## tetragonal BaCaZr2O6 (P4/mmm, #123), same cell size and shape as SrCaZr2O6
DFT (PBE) results
remark: doubtful
directionally averaged hole effective mass (harmonic mean): 1.261 m₀

## MgCdZn2Se4 (Cm)
MACE-MPA-0 (machine-learned potential) results
formation enthalpy: -0.82 eV/atom

## hexagonal silver aluminum oxide (P6_3/mmc, #194)
hybrid DFT (HSE06) results
calculated electronic band gap: 2.77 eV
lab value: AgAlO2 (β, cristobalite type): band gap 2.95 eV

## HfVO4 (P21/c), +0.8% uniaxial strain along [010]
DFT (PBEsol) results
largest O–ligand distance in the first coordination shell: 2.096 Å
mean ε_trans: -0.322 %

## monoclinic Sn3GeSi2N8 (Pm, #6), (001) biaxial strain, ε = -1.5%
DFT (PBE) results
energy difference ΔE with respect to the unstrained lattice: 4.787 meV atom⁻¹
mean in-plane stress σ∥ (positive = tensile): -3.575 GPa

## monoclinic ZrPtP2Cl2 (Pm, #6), uniaxial strain ∥ [100]: +1%, transverse dimensions constant
PBE+D3(BJ) results
mean NN distance: 2.395 Å
smallest first-neighbour distance of phosphorus: 2.294 Å
largest P–ligand distance in the first coordination shell: 2.743 Å

## MgO (P63mc)
rigid-ion Morse (force field) results
K0: 122 GPa
lab value: MgO (rocksalt, Fm-3m): bulk modulus 161.6 GPa (single crystal, ultrasonic resonance)

## MnInGaO4 (R3m), on the lattice of CuInGaO4
DFT (r2SCAN) results
largest local spin magnetic moment μ_spin: 3.933 Bohr magnetons